According to PET-OMAD-S (machine-learned potential), hexagonal Sn3Ti3N8 [P-6] has a volume per atom of 15 Å^3/atom.

At the MEAM (force field) level, PtCu3 [Pm-3m] (at 5 GPa) shows a volume per atom of 12 Å^3/atom.

According to rev-vdW-DF2, orthorhombic Ge2SSe [Pmn2_1] has a volume per atom of 22 Å^3/atom.

At the r2SCAN+rVV10 level, trigonal H2NiO2 [P-3m1] shows a volume per atom of 7 Å^3/atom. In experiments on H2NiO2 (P-3m1), the volume is 7.80 Å³/atom (293 K, diffraction).

At the optB88-vdW level, trigonal Zn3MgO4 [P3m1] (+1.2% biaxial strain in the (11-20) plane) shows a volume per atom of 12 Å^3/atom.

At the MACE-MPA-0 (machine-learned potential) level, trigonal GaInAs2 [P3m1] shows a volume per atom of 27 Å^3/atom.

At the DFT-PBEsol level, rock-salt NiO (remark: not the ground state) shows a volume per atom of 9 Å^3/atom. Experimentally, NiO (Fm-3m) has a volume of 9.08 Å³/atom (diffraction).

At the DFT-r2SCAN level, trigonal AlGaP2 [P3m1] (at 5 GPa) shows a volume per atom of 20 Å^3/atom.

At the MACE-MPA-0 (machine-learned potential) level, monoclinic TaHfC2 [Cm] shows a volume per atom of 12 Å^3/atom.

According to PET-MAD-S 1.6 (machine-learned potential), δ′-Ti2N [I4_1/amd] (+1.5% biaxial strain in the (001) plane) has a volume per atom of 13 Å^3/atom. Experiment gives unstrained Ti2N (I41/amd) a volume of 12.58 Å³/atom (diffraction).

According to DFT-PBE, Pb3SSe2 [Immm] has a volume per atom of 29 Å^3/atom.

According to DFT-PBE, hexagonal ZrSiC2 [P6_3mc] has a volume per atom of 13 Å^3/atom.